Calculated properties

Compound; Symmetry; Theory; Result; measured
tetragonal CeSF; #129; DFT-PBEsol; volume 17.3 Å³/atom; volume 18.58 Å³/atom (diffraction)
tetragonal CoPtCu₃Al₃; #99; DFT-PBEsol; formation energy -0.34 eV/atom; -